At the GW (G0W0 from PBE) level, orthorhombic ordered Zr$_{0.5}$Ti$_{0.5}$O$_2$ (space group Cmmm) shows a calculated band gap of 3.5 eV. Experimentally, Zr0.5Ti0.5O2 (alloy, Pbcn) has a band gap of 3.65 eV (diffuse reflectance at room temperature).

At the DFT (r2SCAN) level, bracewellite (HCrO$_2$) (remark: doubtful) shows a ΔE relative to Cmcm of -38.97 meV atom⁻¹.

At the MACE-MPA-0 (machine-learned potential) level, tetragonal MnPdNi$_6$ (space group P4/mmm) shows a VRH shear modulus G of 88.57 GPa, a modulus of elasticity (Hill average) of 229.0 GPa, an elastic constant C$_{11}$ of 262.4 GPa, an elastic constant C$_{12}$ of 148.7 GPa, an elastic constant C$_{13}$ of 145.2 GPa and an elastic constant C$_{33}$ of 252.2 GPa.

At the revPBE level, a two-dimensional structure of CdPb$_5$O$_6$ (+1% uniaxial strain in its plane, at right angles to a shortest lattice vector, other dimensions held) shows a calculated E$_g$ (direct) of 2.386 eV.

At the r2SCAN+D3(BJ)-ATM level, Ga8Se5S3 (space group P3m1) (remark: doubtful: it includes the strain energy of another functional's geometry) shows a formation energy from the elements of -0.7 eV/atom.

At the DFT (PBEsol) level, orthorhombic KScHf$_2$O$_6$ (space group Pmm2) shows a volume of 14 Å3/atom.

At the DFT (PBE) level, hexagonal Mn$_2$SbCd (space group P$\bar{6}$m2) shows a magnetic moment per atom of 1.8 μ_B/atom.

According to DFT (PBEsol), monoclinic LuSbAs (space group C2) (+1.5% uniaxial strain along [010]) has an average DOS within approximately ±0.4 eV of the Fermi level of 0.291 states/eV per atom, a total energy per atom referenced to zero strain of 1.749 meV atom⁻¹ and a σ$_{uniaxial}$ (tensile > 0) of 1.782 GPa.